## tetragonal SrAuSi3 [I4mm]
DFT (r2SCAN) results
volume per atom: 19.4 Å3/atom

## monoclinic C2HgN2Te2 [P2_1/c]
rVV10 results
volume per atom: 25.8 Å3/atom

## trigonal SnGeSi4 [P3m1], at 4 GPa
GFN1-xTB (tight binding) results
volume per atom: 22.8 Å3/atom

## tetragonal BeCdSn2As4 [I-4]
r2SCAN+rVV10+SOC results
volume per atom: 24.8 Å3/atom

## zircon-type LuAsO4, at 6 GPa
PET-OMAD-S (machine-learned potential) results
volume per atom: 12.3 Å3/atom
measured: LuAsO4 (I41/amd) at ambient pressure: volume 12.53 Å³/atom (diffraction)

## hexagonal ZrAgZn [P-6m2]
r2SCAN-L results
volume per atom: 17.9 Å3/atom

## K2Na2SSe [P4mm]
hybrid DFT (HSE06) results
volume per atom: 27.5 Å3/atom

## rhombohedral Ag2SrGeCl6 [R3]
MACE-MPA-0 (machine-learned potential) results
volume per atom: 28.2 Å3/atom

## orthorhombic AgNi5 [Pmmm]
DFT (r2SCAN) results
volume per atom: 11.7 Å3/atom

## monoclinic Li2BiSbTe4 [P2/m]
DFT-PBEsol results
volume per atom: 27.9 Å3/atom

## tetragonal CuMnAs [P4/nmm]
DFT-PBEsol results
remark: not the ground state
volume per atom: 13.3 Å3/atom

## orthorhombic K2Li2SnTe4 [C222]
PET-OMat-S+D3(BJ) (machine-learned potential) results
volume per atom: 32.4 Å3/atom

## cubic CsK2Bi [Fm-3m]
PET-OMAD-S (machine-learned potential) results
volume per atom: 41.0 Å3/atom

## tetragonal ZrAu2 [I4/mmm]
DFT-PBEsol results
volume per atom: 18.3 Å3/atom

## cubic Au4Mg3In5 [P-43m]
PET-OMat-S (machine-learned potential) results
volume per atom: 23.5 Å3/atom

## tetragonal Nb2S [P4/nmm], +1% uniaxial strain along [110]
HSE06+D3(BJ) results
volume per atom: 15.9 Å3/atom

## monoclinic B5P2AsBi2 [C2], at 20 GPa
PBEsol+D3(BJ) results
volume per atom: 12.9 Å3/atom

## rhombohedral Be3Zn2S5 [R3m]
PET-OMat-S (machine-learned potential) results
volume per atom: 16.7 Å3/atom

## BaPdAsO6 [P312]
rMS-RPBEl results
volume per atom: 14.9 Å3/atom

## monoclinic KCuC2 [C2/m]
PET-MAD-S 1.6+D3(BJ) (machine-learned potential) results
volume per atom: 21.8 Å3/atom
measured: KCuC2 (P42/mmc): volume 22.92 Å³/atom (diffraction)

## trigonal RbYSnBr6 [P312]
r2SCAN+SOC results
volume per atom: 40.1 Å3/atom

## monoclinic In2AlGaP2Sb2 [Pm]
AM05 results
volume per atom: 27.0 Å3/atom

## rhombohedral InAl3PSb3 [R3m]
optPBE-vdW results
volume per atom: 29.5 Å3/atom

## Y3Ru2Au [P4/mmm], -1.5% uniaxial strain along [100]
r2SCAN+rVV10 results
volume per atom: 20.3 Å3/atom

## SrCa3Ag6In2 [R3m]
PET-MAD-S 1.6 (machine-learned potential) results
volume per atom: 23.6 Å3/atom

## CdHg4S4Se [R3m]
optB88-vdW results
volume per atom: 27.4 Å3/atom

## hexagonal TiAg2 [P6/mmm]
DFT (LDA) results
volume per atom: 15.9 Å3/atom

## tetragonal MgCuAgSiSe4 [I-4]
HISS results
volume per atom: 23.5 Å3/atom

## NiZnAs [F-43m]
DFT-PBEsol results
volume per atom: 14.6 Å3/atom

## orthorhombic Ta2Al3Pb [Fmmm]
DFT-PBEsol results
volume per atom: 21.9 Å3/atom

## cubic MgGd3O [Pm-3m]
DFT (r2SCAN) results
remark: not the ground state
volume per atom: 23.4 Å3/atom

## HfNb5Au2 [P-4m2]
DFT-PBEsol results
volume per atom: 17.7 Å3/atom